Formula, Symmetry, System, Method, Remark, Result, experiment
Be2RuSc2, No. 127, -, DFT-LDA, -, density 4.96 g/cm^3; total DOS at the Fermi energy 0.91 per eV per atom, -
PtNi5Ti2, No. 15, -, r²SCAN, -, calculated band gap 0.00 eV, -
cubic PtK2Br6, No. 225, start: r²SCAN, GW (G0W0 from r²SCAN), -, calculated band gap 3.05 eV, -
CuH2F4, No. 14, -, constrained RPA (on PBEsol's bands without spin), -, partially screened Coulomb interaction U of the frontier d bands (cRPA) 4.0 eV; frontier d-band interaction-to-bandwidth ratio U/W (cRPA) 3.50; ratio of the intersite electron-transfer energy cost to the hopping-induced orbital broadening 3.32, -
Fe2KOF5, No. 123, -, r²SCAN+U, -, V/N 13.5 Å3/atom, -
Ge3SbTe2, No. 160, -, r²SCAN+D4, -, V/N 28.0 Å3/atom, -
MgCuCsSe2, No. 119, -, GGA-PBE, -, net spin moment 0.00 μ_B/atom, -
LiYCu2As2, P-3m1, -, r²SCAN, -, modulus of elasticity in shear 51 GPa; Young's modulus 127 GPa, -
Ca2VO4, I41/amd, -, r²SCAN+U, -, V/N 13.2 Å3/atom, -
InPt2K, No. 122, -, r²SCAN, -, enthalpy of formation 0.09 eV per atom, -
stannite Cu2ZnGeSe4, I-42m, -, HSEsol, -, V/N 21.3 Å3/atom, volume = 21.73 Å³/atom (diffraction)
MnF3, C2/c, element: Mn, r²SCAN+U+V (U and V by linear response), -, largest magnetic moment on any atom calculated with r2SCAN+U+V 3.33 Bohr magnetons, -
CdBaO2, No. 62, -, r²SCANh, -, V/N 16.8 Å3/atom, volume = 16.86 Å³/atom (diffraction)
LiF, No. 38, -, r²SCAN+rVV10, -, density 2.30 g/cm^3; energy relative to competing phases 60 meV atom⁻¹; cohesive energy (E_coh) 4.40 eV per atom, "LiF (Fm-3m): cohesive energy = 204 kcal/mol (six-coordinate structure); LiF (phase not stated): density = 2.64 g/cm³ (single crystal, 4 K)"
ZrLi2S3, No. 15, -, r²SCAN, the crystal is unstable, reaction energy for loss of solid sulfur 1.85 eV per S atom, -
WTaB4, No. 186, -, r²SCAN, -, density 12.00 g/cm^3; cohesive energy (E_coh) 7.31 eV per atom; total DOS at the Fermi energy 0.24 per eV per atom, -